## Zr3GeN2 (space group P63/mmc)
r2SCAN results
magnetic moment: 0.00 μB per atom

## RhGeTe4 (space group C2/m)
r2SCAN+rVV10 results
degree of elongation of the equilibrium particle shape: 1.07
ECS flatness: 2.17
proportion of the equilibrium particle surface occupied by the dominant facet type: 36 %
mean surface energy of the equilibrium morphology: 0.42 J/m²
formation energy of a 5-nanometer particle: -0.144 eV atom⁻¹
Wulff shape sphericity Ψ: 0.82

## rock-salt YN (space group Fm-3m)
r2SCAN results
calculated minimum direct band gap: 0.98 eV
experiment: smallest direct gap = 1.45 eV (powder, optical absorption edge)

## terbium gallium sulfide Tb4GaS3 (space group Pm-3m), (100) slab
r2SCAN results
ΔE_H* (r2SCAN): -0.29 eV
r²SCAN adsorption energy of NH2: -0.80 eV
difference in adsorption energy (H minus NH2) at the r2SCAN level: 0.51 eV

## SrGeO3 (space group P212121)
HSE06 results
calculated band gap: 5.42 eV
experiment: SrGeO3 (cubic perovskite, Pm-3m): band gap = 2.7 eV

## Hf2CoIn intermetallic (space group C2/m), (001) slab
r2SCAN results
r²SCAN adsorption energy E_ads of molecularly adsorbed H2O: -0.95 eV

## ordered ZnTe0.25Se0.75 (space group Pmm2)
r2SCAN+rVV10 results
magnetic moment: 0.00 μB per atom

## K3NO4 (space group Pnma)
HSE06 results
calculated band gap: 5.41 eV

## PbGaO(BO3) (space group Pnma)
HSE06 results
cell volume per atom: 12.5 Å3/atom
experiment: volume = 12.14 Å³/atom (299 K, diffraction)

## Ni3TeO6 (space group R3)
r2SCAN+U results
calculated minimum direct band gap: 2.44 eV
calculated fundamental gap including spin–orbit effects: 2.37 eV
experiment: optical gap = 2.6 eV (roughly, the onset of strong interband transitions, at 4.2 and 300 K, from optical transmittance, on a single crystal)

## magnesium indium telluride MgIn2Te4 (space group I-4), (101) slab
r2SCAN results
specific surface energy: 0.37 J/m²

## Fe8Ir (space group I4/mmm)
r2SCAN results
lowest antisite pair formation energy: -0.05 eV